Calculated properties

When Ir2PtNiAl2 (P4mm) is calculated with HSE, the DOS near EF (about ±0.4 eV) is 0.426 states/eV per atom.
When CdGa4Sb4Te (R3m) is calculated with PET-OMat-S+D3(BJ) (machine-learned potential), the compression modulus is 47 GPa.
We ran PET-OMat-S+D3(BJ) (machine-learned potential) on Ba2Ca2IBr7 (Cm) and found that its Voigt–Reuss–Hill shear modulus is 6.03 GPa, its isotropic Young's modulus in the Voigt–Reuss–Hill (VRH) scheme is 15.51 GPa and its polycrystalline Poisson's ratio ν (Hill average) is 0.286.
We ran PET-OMAD-S (machine-learned potential) on Rb2LuGaBrCl5 (P1) (remark: doubtful: the cell and its end members may not have kept one structure) and found that its energy relative to the composition-weighted average of Rb2LuGaBr6 and Rb2LuGaCl6 in their R-3 forms is -5.180 meV/atom.
When hexagonal HfB2 (+2.25% biaxial strain in the (10-10) plane) is calculated with HSE, the computed band-gap energy is 0.00 eV. In experiments on unstrained HfB2 (P6/mmm), the band gap is 0 eV (a metal, no gap).
We ran GGA-PBEsol on PbSn4SeTe4 (I4mm) (+3% biaxial strain in the (100) plane, other dimensions held) and found that its energy relative to the unstrained structure is 14.55 meV/atom and its mean in-plane stress σ∥ (positive = tensile) is 2.236 GPa.
We ran r²SCAN on In5Ga2Sb3As4 (R3m) and found that its mean atomic volume is 29.6 Å³ per atom.
We ran GGA-PBEsol on Rb2TeBrCl5 (Cm) and found that its orientationally averaged effective hole mass (harmonic average) is 1.839 m₀, its Voigt–Reuss–Hill shear modulus is 3.88 GPa, its isotropic Young's modulus in the Voigt–Reuss–Hill (VRH) scheme is 10.37 GPa, its highest zone-center phonon frequency of the computed cell is 271.9 cm⁻¹, its energy relative to the composition-weighted average of Rb2TeBr6 and Rb2TeCl6 in their I4/m forms is 2.400 meV/atom and its polycrystalline Poisson's ratio ν (Hill average) is 0.336.
We ran HSE on WAg8 (I4/mmm) and found that its formation enthalpy is 0.38 eV atom⁻¹.
When bismuthinite (Bi2S3) (+1.5% biaxial strain in the (100) plane, other dimensions held) is calculated with evGW0@r2SCAN, the computed band-gap energy is 1.98 eV. Measurements on unstrained Bi2S3 (orthorhombic, Pnma) find a band gap of 1.3 eV.
We ran GGA-PBEsol on TiRu2Ge (Fm-3m) and found that its lowest zone-center optical phonon frequency (negative if imaginary) is 209.8 cm⁻¹.
When rutile-type ZrO2 (P42/mnm) is calculated with SCAN+rVV10, the mean atomic volume is 12.8 Å³ per atom. Measurements on ZrO2 (P21/c) find a volume of 11.88 Å³/atom (diffraction).
We ran SevenNet-l3i5+D3(BJ) (machine-learned potential) on Sb2Se2Te (R3m) (+2.4% uniaxial strain along [1-100], other dimensions held) (remark: without LO-TO splitting) and found that its highest-frequency Γ mode without LO–TO splitting is 184 cm⁻¹.
When LaIn (Imma) is calculated with AM05, the mean atomic volume is 28.9 Å³ per atom.
We ran r²SCAN on NiCu (C2/m) and found that its unit-cell parameter a is 4.293 Å, its cell length b is 2.477 Å, its unit cell dimension c is 4.324 Å, its calculated density is 9.361 g cm⁻³, its nearest-neighbor distance averaged over all atoms is 2.477 Å and its mean bond length at the Cu site for 12-fold coordination is 2.484 Å.
We ran PET-OMat-S (machine-learned potential) on LuO (P63/mmc) and found that its mean atomic volume is 13.2 Å³ per atom.